Simulation summary

## LiO₆TaW [P4̄2₁m, no. 113]
r2SCAN meta-GGA results
formation energy per atom: -2.67 eV per atom

## InSnCl3 [R3c]
r2SCAN+rVV10 results
formation energy per atom: -1.11 eV per atom

## Ni₂ThZn₃ [P6/mmm, no. 191]
r2SCAN meta-GGA results
formation energy per atom: -0.39 eV per atom

## LiCa3Al8 [P-4m2]
r2SCAN meta-GGA results
formation energy per atom: -0.28 eV per atom

## AgHfTe₃Tl [C2/m, no. 12], no spin
r2SCAN meta-GGA results
formation energy per atom: -0.54 eV per atom

## Au₅P₂Rb [I4/mmm, no. 139]
r2SCAN meta-GGA results
formation energy per atom: -0.24 eV per atom

## thallium monofluoride [Pm3̄m, no. 221]
r2SCAN meta-GGA results
formation energy per atom: -1.77 eV per atom
experiment: TlF (Pbcm): formation enthalpy = -325 kJ/mol (298 K)

## ScPdH [P4/mmm]
r2SCAN meta-GGA results
formation energy per atom: -0.66 eV per atom

## AgCrS₄Ti [P2/m, no. 10]
r2SCAN+rVV10 results
formation energy per atom: -1.06 eV per atom

## Cl₆Cs₂CuSc [Fm3̄m, no. 225]
r2SCAN+rVV10 results
formation energy per atom: -2.13 eV per atom

## Ga₄Ge₂Pt₃ [I4/mmm, no. 139]
r2SCAN meta-GGA results
formation energy per atom: -0.52 eV per atom

## B₂BeIrRh [P4/nmm, no. 129]
HSE06 hybrid DFT results
formation energy per atom: -0.54 eV per atom

## dihydrogen monoxide [Pca2₁, no. 29]
r2SCAN+rVV10 results
formation energy per atom: -1.06 eV per atom
experiment: H2O (ice, P63/mmc): formation enthalpy = -70.4 kcal/mol (273 K, at 0 C, from gaseous H2 and O2)

## PPdTb [P6₃/mmc, no. 194]
r2SCAN meta-GGA results
formation energy per atom: -1.40 eV per atom

## Ba5(AsO4)3Cl [P63/m]
r2SCAN meta-GGA results
formation energy per atom: -2.57 eV per atom

## AsTe4I [P3m1]
r2SCAN+rVV10 results
formation energy per atom: -0.01 eV per atom

## Dy2InGe2 [P4/mbm]
r2SCAN meta-GGA results
formation energy per atom: -0.81 eV per atom

## CdLaZn [P6̄m2, no. 187]
GGA-PBEsol results
formation energy per atom: -0.33 eV per atom

## ScZrTc [P4/nmm]
r2SCAN+rVV10 results
formation energy per atom: -0.26 eV per atom

## Bi₃Mg₂Na₆Sb₄ [P4/nmm, no. 129]
r2SCAN meta-GGA results
formation energy per atom: -0.43 eV per atom

## Y3CSb [Pm-3m]
r2SCAN meta-GGA results
formation energy per atom: -0.78 eV per atom

## Au₃Cd₅Ti₄ [P4/mmm, no. 123]
r2SCAN+rVV10 results
formation energy per atom: -0.24 eV per atom

## AsKMoO₆ [Fddd, no. 70]
r2SCAN meta-GGA results
formation energy per atom: -1.87 eV per atom

## MoO₈PoS [P3m1, no. 156]
r2SCAN+D4 results
formation energy per atom: -1.57 eV per atom

## KBaScF6 [P3]
r2SCAN meta-GGA results
formation energy per atom: -4.00 eV per atom

## AuCuH₆Na₂ [I4/mmm, no. 139]
r2SCAN meta-GGA results
formation energy per atom: -0.11 eV per atom

## GaITe [Pnnm, no. 58]
r2SCAN+rVV10 results
formation energy per atom: -0.48 eV per atom

## orthorhombic SiSe2 [Ibam]
r2SCAN+rVV10 results
formation energy per atom: -0.49 eV per atom
experiment: formation enthalpy = -180 kJ/mol, or -0.61 eV/atom (298 K, thermochemical tables)

## NaZnPO4 [I-4]
GGA-PBEsol results
formation energy per atom: -2.10 eV per atom

## CdVO3Cl [Pnma]
r2SCAN meta-GGA results
formation energy per atom: -2.07 eV per atom

## NbCr2Al [P42/mmc]
GGA-PBEsol results
formation energy per atom: 0.03 eV per atom

## AlRu₂Sc [Fm3̄m, no. 225]
r2SCAN meta-GGA results
formation energy per atom: -0.60 eV per atom